{"compound": "beta-Cu2HgI4", "system": "-1.2% strain applied along the [110] axis", "method": "GFN1-xTB (tight binding)", "calculated E_g^dir [eV]": 2.804, "measured": "Cu2HgI4 (I-42m): band gap = 1.96 eV (film, optical measurement)"}
{"compound": "Mo4S3Se4Te", "space_group": "Cm", "system": "+0.8% strain applied along the [010] axis", "method": "r2SCAN+D3(BJ)", "calculated E_g^dir [eV]": 1.101}
{"compound": "GeSi7", "space_group": "P-43m", "system": "-2% strain applied along the [111] axis", "method": "LDA", "remark": "doubtful: the gap is so narrow that the bands may be crossed or inverted", "calculated E_g^dir [eV]": 0.133}
{"compound": "Pb3ZrHf2O9", "space_group": "P4/mmm", "system": "using the Ba3ZrHf2O9 cell parameters", "method": "r2SCAN", "calculated E_g^dir [eV]": 2.892}